DFT results

Within r2SCAN, trigonal LiTlZrF6 (lithium thallium zirconium fluoride) (space group P312) is found to have an ε(0) of 9.1. Na3Li3TePo2 (space group Imm2) was studied in PBEsol, where its ε(0) equals 9.2. cesium silver indium chloride double perovskite was studied in PBEsol (remark: doubtful), where its ε(0) equals 9.9. trigonal Ba2SF2 (space group P-3m1) was studied in PBEsol, where its ε(0) equals 10.1. tetragonal LiTaN2 (lithium tantalum nitride) (space group I-42d) was studied in PBEsol, where its ε(0) equals 11.1. Within r2SCAN, trigonal MgZn2F6 (magnesium zinc fluoride) (space group P-31m) (at 8 GPa) is found to have an ε(0) of 6.5. Within PBEsol, triclinic Mg2Zn3CdSe6 (magnesium zinc cadmium selenide) (space group P1) is found to have an ε(0) of 9.1. Within PBEsol, orthorhombic CaMg2CdO4 (calcium magnesium cadmium oxide) (space group Cmmm) (-3% biaxial strain in the (001) plane) (remark: doubtful: two programs disagree under PBEsol) is found to have an ε(0) of 25.7. Within PBEsol, As4SiS8 (space group F-43m) (at 2 GPa) is found to have an ε(0) of 23.5. orthorhombic Sr2ZnO3 (strontium zinc oxide) (space group Pnma) (+2% biaxial strain in the (100) plane) was studied in PBEsol, where its ε(0) equals 15.4. hexagonal RbY2InS4 (rubidium yttrium indium sulfide) (space group P-6m2) was studied in PBEsol, where its ε(0) equals 17.3. Within GAM, trigonal SrCa2S3 (strontium calcium sulfide) (space group P-3m1) is found to have an ε(0) of 12.8. tetragonal ScCuSe2 (scandium copper selenide) (space group P-42_1m) (on the lattice of ScCuS2) was studied in PBEsol (remark: doubtful), where its ε(0) equals 20.3. Within r2SCAN, trigonal cesium hexachlorotitanate (space group P-3m1) is found to have an ε(0) of 7.5. Within PBEsol, rhombohedral WTeO6 (space group R-3) (remark: doubtful: two programs disagree under PBEsol) is found to have an ε(0) of 32.9. MgSb2O6 (space group P-31m) was studied in PBEsol, where its ε(0) equals 10.5. rhombohedral CsClF6 (space group R-3) (+1.6% biaxial strain in the (0001) plane) was studied in PBEsol, where its ε(0) equals 9.9. rhombohedral Li3MoO3F3 (space group R3) (+2% biaxial strain in the (0001) plane) was studied in r2SCAN, where its ε(0) equals 10.8. Within PBEsol, tetragonal Ga2SiS (space group I-42d) is found to have an ε(0) of 15.7. monoclinic Li5AuO4 (lithium gold oxide) (space group C2/m) was studied in r2SCAN, where its ε(0) equals 7.5. Within r2SCAN+D3(BJ)-ATM, monoclinic Rb2OsO2F4 (space group C2/m) (+1.5% shear strain between [010] and [100]) is found to have an ε(0) of 7.0. trigonal KNaSbH (space group P3m1) was studied in PBEsol, where its ε(0) equals 13.0. Within PBEsol, tetragonal Mg2AgInSe4 (magnesium silver indium selenide) (space group I-42m) (at 2 GPa) (remark: doubtful) is found to have an ε(0) of 9.0. scheelite-type lutetium arsenate was studied in PBEsol, where its ε(0) equals 13.3. B3 magnesium telluride was studied in PBEsol, where its ε(0) equals 7.9. As measured, MgTe (β, wurtzite, P63mc) has a static permittivity of 6.1. Within PBEsol, Rb4SeTe (space group R-3m) (-3.6% biaxial strain in the (11-20) plane) is found to have an ε(0) of 6.0. Within PBEsol, rhombohedral PdHgF6 (palladium mercury fluoride) (space group R-3) (on the lattice of NiHgF6) is found to have an ε(0) of 7.8. BeInAlSe4 (space group I-4) was studied in PBEsol, where its ε(0) equals 10.1. LaHfNbO6 (space group P-31c) was studied in r2SCAN+D3(BJ)-ATM, where its ε(0) equals 28.3. Within PBEsol, SrSbO2Cl (space group Cmcm) is found to have an ε(0) of 12.6. SnC (space group P42/mnm) (-0.5% uniaxial strain along [001]) was studied in r2SCAN (remark: doubtful), where its ε(0) equals 12.4. pyrite-type germania was studied in PBEsol (remark: doubtful), where its ε(0) equals 19.9. In experiments on GeO2 (P42/mnm), the static permittivity is 14.5 (single crystal, in the basal plane, infrared reflectance).